First-principles data

Ta (Im-3m) / DFT-r2SCAN / near-Fermi-level density of states (DOS, window half-width ≈ 0.2 eV): 1.276 states/eV per atom / Fermi velocity averaged over the Fermi surface: 6.140 10⁵ m/s / direction-averaged Drude plasma frequency: 8.871 eV / bulk resistivity × MFP, directional mean: 4.322 10⁻¹⁶ Ω m² [measured: plasma energy = 7.2 eV (295 K, Drude fit)]
Na2MgSiS4 (I-42m) / r2SCAN+D4 / V/N: 20 Å³/atom
rhombohedral InLaPdPt (R3m) / LAK (remark: doubtful: it includes the strain energy of another functional's geometry) / formation energy per atom: -0.9 eV/atom
orthorhombic ClIn (Cmcm), ε$_{biax}$ = -0.75% in the (001) plane / DFT-PBEsol (remark: doubtful) / mean high-frequency relative permittivity: 7.425 / static refractive index n(0) averaged over directions: 2.725